DFT results

Compound & Symmetry & Case & Method & Remark & Result & expt. \\
\hline
La$_{10}$Bi$_8$O$_{27}$ & P1 & - & HSE06 & - & formation energy -2.5 eV/atom & - \\
tantalum monosulfide & P6$_3$/mmc & - & r²SCAN+rVV10 & - & volume 15 Å³/atom & - \\
C15 HfW$_2$ & - & - & r2SCAN & - & shear modulus 103 GPa; Young's modulus 268 GPa & - \\
FeNiCuGe$_2$ & P3m1 & - & r2SCAN & - & shear modulus 54 GPa; Young's modulus 142 GPa & - \\
ordered Ge$_{0.125}$Si$_{0.875}$ & P$\bar{4}$3m & H$_\text{i}$ center & r²SCAN, against HSE06's band edges & - & defect's donor level, below the conduction-band bottom 0.30 eV; defect's deepest level, from the nearer band edge 0.30 eV; defect's acceptor level, above the valence-band top 0.67 eV; formation energy of interstitial H⁺ at the valence-band top 1.58 eV & - \\
WMn$_2$B$_4$ & Immm & - & r2SCAN & - & net magnetic moment 0.6 μB/atom & - \\
CoPd$_3$ & Pnma & - & r2SCAN & - & density 11.01 g/cm³; energy above competing phases 39 meV/atom; cohesive energy 4.24 eV/atom; states at Fermi level 0.61 per eV per atom & - \\
CuPdS$_2$ & C2/m & - & r2SCAN & - & density 5.52 g/cm³; energy above competing phases 128 meV/atom; cohesive energy 3.73 eV/atom & - \\
InVO$_2$ & C2/m & - & r2SCAN & - & formation energy -2.0 eV/atom & - \\
Sc$_5$SbSe$_5$ & C2/m & - & r2SCAN & - & net magnetic moment 0.0 μB/atom & - \\
Ag2CdGeTe2Se2 & C2 & - & the study of doping limits (r²SCAN+rVV10, against HSE06's band edges) & - & n-type doping limit below the conduction-band bottom 0.26 eV; p-type doping limit above the valence-band top 0.21 eV & - \\
RbSbS$_2$ & P$\bar{1}$ & - & r²SCAN+rVV10 & - & shear modulus 12 GPa; Young's modulus 30 GPa & - \\
Hf6C5 & C2/m & (131) surface & r2SCAN & on (131), with the saddle 0.71 eV below the gas & barrier to splitting gaseous H2O in r2SCAN 0.00 eV & - \\
La2Ni3Ge & P-6m2 & - & r2SCAN & - & elongation of the equilibrium shape 1; flatness of the equilibrium shape 1.11; mean surface energy of the equilibrium shape 1.128 J/m²; formation energy of a 5 nm particle -0.314 eV per atom; sphericity of the equilibrium shape 0.92 & - \\
LaCoGe & P4/nmm & - & r2SCAN & - & volume 21 Å³/atom & volume 20.60 Å³/atom (diffraction) \\
Ag$_3$Hg$_2$In$_3$Se$_8$ & P$\bar{4}$ & - & HSE06 & - & calculated least direct gap 0.61 eV; calculated band gap with spin-orbit coupling 0.54 eV & - \\
Ta4N5 & I4/m & - & r²SCAN+rVV10 & - & volume 11 Å³/atom & - \\
(100)-oriented cubic BaMoO$_3$ surface & - & - & r2SCAN & - & surface energy 1.3 J/m2 & - \\
HgTi(BO3)2 & R-3 & - & r2SCAN & - & volume 10 Å³/atom & - \\
CdSnSbP & I2$_1$2$_1$2$_1$ & - & r²SCAN+rVV10 & - & volume 30 Å³/atom & - \\
Li$_{24}$Nb$_7$TcO$_{32}$ & Cm & - & r2SCAN & - & density 4.02 g/cm³; energy above competing phases 6 meV/atom; cohesive energy 5.36 eV/atom & - \\
(001)-oriented SrCu$_2$GeS$_4$ surface & I$\bar{4}$2m & - & r2SCAN & - & adsorption energy of H2O by the try's functional -0.67 eV & - \\
TiFe$_5$ & Cmmm & - & r2SCAN & - & net magnetic moment 1.7 μB/atom & - \\
Nb$_{16}$V$_{15}$O$_{76}$(SeO$_4$) & Cm & - & r2SCAN & - & formation energy -2.6 eV/atom & - \\